| formula | symmetry | system | theory | calculated E$_{gap}$ [eV] | observed |
|---|---|---|---|---|---|
| GaLuCl$_{6}$ | C2 | - | DD-r²SCANH | 6.66 | - |
| BiLaS | P4/nmm | -0.8% biaxial strain in the (001) plane | DFT (PBEsol) | 0.00 | - |
| C$_{20}$H$_{10}$Br$_{8}$O$_{4}$ | P$\bar{1}$ | - | r²SCAN+D3(BJ) | 2.29 | - |
| 4Hc-tantalum(IV) selenide | - | - | sX-LDA | 0.00 | TaSe2 (P63/mmc): band gap = 0 eV (a metal, no gap) |
| GeSb$_{2}$S$_{4}$ | I$\bar{4}$m2 | on the lattice of GeSb2Se4 | r2SCAN meta-GGA | 0.00 | - |
| rhombohedral perovskite potassium niobium oxide | - | - | WC | 2.50 | - |
| CrCl$_{6}$ | P$\bar{3}$1m | on the lattice of MoCl6 | DFT-LDA | 0.00 | - |
| Ti6AuIn | Pm-3 | at 1.5 GPa | TM | 0.00 | - |